Simulation summary

Compound, Space group, System, Method, Mean atomic volume [Å³/atom], observed
ZnHgCdSe3, "P3m1, #156", -, PET-OMat-S (machine-learned potential), 28.0, -
ordered Al0.5In0.5N, "R-3m, #166", -, DFT (PBEsol), 10.6, -
ZrSb2, Fddd, -, PET-OMAD-S (machine-learned potential), 22.5, ZrSb2 (Pnnm): volume = 24.13 Å³/atom (diffraction)
ordered Ni2Ge0.5Si0.5, "P-6m2, #187", at 3 GPa, PET-OMat-S (machine-learned potential), 11.2, -